Simulation summary

crystal	space group	case	method	result	experimental value
C6H12AgN2O8	P-1, No. 2	biaxial ε∥ = -1.2%, (001) plane	rVV10	atomic volume 9.2 A^3/atom	-
cubic PtCo$_{3}$Al$_{4}$	Im$\bar{3}$m, cubic	-	OFR2	E$_{f}$ -0.66 eV atom⁻¹	-
cubic MgBe$_{3}$Se$_{4}$	P$\bar{4}$3m, cubic	-3% biaxial strain in the (001) plane	HSE06	crystal density 4.104 g/cm^3; ⟨d$_{NN}$⟩ 2.270 Å; min. Be–1NN distance 2.241 Å; maximum first-shell bond length around beryllium 2.260 Å; strain component in the direction normal to (001) 2.795 %	-
tetragonal Sr$_{2}$InBi$_{5}$	I4/mmm, tetragonal	-	vdW-DF2	atomic volume 36.8 A^3/atom	-
monoclinic NaGaAs	C2/m, monoclinic	-	PBEsol	E$_{f}$ -0.37 eV atom⁻¹	-
CsCl-type PbSe	-	-	GFN1-xTB (tight binding)	atomic volume 22.7 A^3/atom	PbSe (Fm-3m): volume = 28.45 Å³/atom (120 K, diffraction)
tetragonal Mg$_{4}$In$_{3}$Ge	P4/mmm, tetragonal	-	PET-OMat-S (machine-learned potential)	elastic stiffness coefficient c$_{11}$ 41.54 GPa; elastic stiffness coefficient c$_{12}$ 42.26 GPa; elastic stiffness coefficient c$_{13}$ 34.30 GPa; elastic stiffness coefficient c$_{33}$ 58.55 GPa; elastic stiffness coefficient c$_{44}$ 6.12 GPa	-
rhombohedral AuTaCl$_{6}$	R$\bar{3}$, rhombohedral	-	PBEsol	E$_{f}$ -0.99 eV atom⁻¹	-
MnAl	Pm-3m	-0.5% biaxial strain in the (110) plane	PBEsol	atomic volume 12.3 A^3/atom	-
rhombohedral Sn$_{2}$BiNbO$_{6}$	R3, rhombohedral	-	HSE06	m$_{e}$* 1.05 m₀	-
trigonal AgAlS$_{2}$	P3m1, trigonal	-	HSE06	bulk modulus B 82 GPa	-
NaTaF6	P42/mcm	+2.25% shear strain between [001] and [110]	r²SCANh	calculated electronic band gap 7.97 eV	-
Rb4MoS4	P-43m	+2.4% shear strain between [110] and [001]	PBEsol	maximum atom-resolved spin moment 1.339 Bohr magnetons; ΔE vs. the undeformed cell 0.383 meV per atom; shear stress σ$_{s}$ 0.163 GPa	-
monoclinic ordered Mg$_{0.25}$Hg$_{0.75}$S	C2/m, monoclinic	on the lattice of MgHg3Se4	r²SCAN	calculated lowest direct band-gap energy E$_{dir}$ 1.273 eV	-
tetragonal MgHf$_{3}$N$_{4}$	I4/mmm, tetragonal	-	r²SCAN	atomic volume 11.2 A^3/atom	-
trigonal ordered Mg$_{0.25}$Hg$_{0.75}$S$_{0.625}$Se$_{0.375}$	P3m1, trigonal	-1.2% biaxial strain in the (11-20) plane	r²SCAN	ΔE vs. the undeformed cell 1.605 meV per atom; avg. in-plane stress (+ = tension) -0.797 GPa	-